First-principles data

1. Ti4IrRh3As4 (P-43m): vdW-DF-cx electron effective mass 0.62 m_0
2. Rh<sub>2</sub>USi<sub>2</sub> (Fmmm, no. 69), biaxially strained by +0.75% in the (110) plane: PBEsol maximum first-shell bond length around silicon 2.399 Å, out-of-plane strain ε<sub>⊥</sub> for the (110) orientation -0.350 %
3. Nb<sub>3</sub>WC<sub>2</sub>N<sub>2</sub> (P3m1): PET-OMat-S (machine-learned potential) c<sub>44</sub> 145.7 GPa, Poisson's ratio ν<sub>H</sub> in the Hill approximation 0.288, longitudinal wave speed c<sub>L</sub> in a polycrystal 7.306 km/s, transverse sound velocity v<sub>t</sub> of the polycrystalline aggregate 3.988 km/s, Debye temperature from elastic constants 596.8 K
4. C<sub>18</sub>H<sub>12</sub>BrN<sub>3</sub>O<sub>3</sub> (P-1): r²SCAN+D3(BJ) ΔH<sub>f</sub> -0.13 eV per atom
5. sodium hydroselenide (P2<sub>1</sub>/m), sheared by +1.5% between the [001] and [010] axes: PBEsol electron effective mass 0.26 m_0
6. SrLi2O2 (I41/amd): revPBE0 calculated band-gap energy 5.44 eV
7. BaCdPCl (R3m), in the unit cell of BaSrPCl: PET-MAD-S 1.6 (machine-learned potential) isotropic shear modulus μ (Hill approximation) 7.89 GPa, VRH-averaged elastic modulus E 19.71 GPa, c<sub>11</sub> 58.17 GPa, c<sub>12</sub> 7.34 GPa, c<sub>13</sub> 1.76 GPa, c<sub>33</sub> 11.99 GPa
8. In4Bi (P-3m1): r²SCAN+D3(BJ) average DOS within approximately ±0.2 eV of the Fermi level 0.405 states/eV per atom
9. Zr<sub>3</sub>RhFe<sub>2</sub>Al<sub>3</sub> (P-62m): MACE-MPA-0 (machine-learned potential) c<sub>44</sub> 77.22 GPa, Poisson's ratio ν<sub>H</sub> in the Hill approximation 0.350, longitudinal wave speed c<sub>L</sub> in a polycrystal 5.146 km/s, transverse sound velocity v<sub>t</sub> of the polycrystalline aggregate 2.470 km/s, Debye temperature from elastic constants 325.3 K
10. Ba2CuAgSb2 (P-6m2), +1% uniaxial strain along [11-20]: HSE06 calculated band-gap energy 0.44 eV
11. Zr<sub>5</sub>Ga<sub>2</sub>C<sub>3</sub> (R-3m): HSE06 ΔH<sub>f</sub> -0.93 eV per atom
12. SrCaMg<sub>4</sub>Al<sub>4</sub>N<sub>8</sub> (P1): SevenNet-l3i5+D3(BJ) (machine-learned potential) volume per atom 12.1 Å^3/atom
13. LiCdInSe<sub>3</sub> (Cm), +1% biaxial strain parallel to (010): HSE06 electron effective mass 0.18 m_0
14. Pt<sub>5</sub>AuP (P4/mmm): AM05 ΔH<sub>f</sub> -0.19 eV per atom
15. KPdF<sub>3</sub> (Pm-3m): r2SCAN cell length a 4.238 Å, crystal density 4.418 g cm⁻³, average nearest-neighbor distance 2.295 Å [experiment: KPdF3 (orthorhombic, GdFeO3 type, Pnma): density = 4.4 g/cm³ (calculated from X-ray cell)]
16. Ir<sub>2</sub>Pt<sub>3</sub>Ni<sub>2</sub> (R3m): BEEF-vdW (remark: doubtful: it includes the strain energy of another functional's geometry) ΔH<sub>f</sub> 0.06 eV per atom
17. C10H10O2S2 (C2/c), -1.5% biaxial strain in the (010) plane: rVV10 volume per atom 10.1 Å^3/atom [experiment: unstrained C10H10O2S2 (C2/c): volume = 10.54 Å³/atom (153 K, diffraction)]
18. C30H20 (P-1): HSE06+D3 (remark: doubtful) electron effective mass 5.17 m_0
19. WSSe (P-3m1): rVV10 (remark: doubtful: it includes the strain energy of another functional's geometry) energy relative to the P3m1 ordering 0.128 meV/atom
20. YNiAl4Si2 (R-3m): PBEsol (remark: without LO-TO splitting) top zone-centre optical mode 368 cm⁻¹
21. NbVF<sub>6</sub> (Fm-3m): r2SCAN (remark: not the ground state) average DOS within approximately ±0.2 eV of the Fermi level 0.868 states/eV per atom, spin polarization near the Fermi level -96.05 %, largest on-site spin moment 2.577 Bohr magnetons
22. Rh7Zn (Fm-3m): PBEsol ΔH<sub>f</sub> -0.07 eV per atom
23. ordered Hg<sub>0.5</sub>Cd<sub>0.5</sub>S (R3m), in the unit cell of HgZnS<sub>2</sub>: r2SCAN electron effective mass 0.09 m_0
24. Ba<sub>2</sub>MnNiAs<sub>2</sub>N (P1), spin spiral with a rotation angle of 120°: r2SCAN (remark: doubtful) volume per atom 21.9 Å^3/atom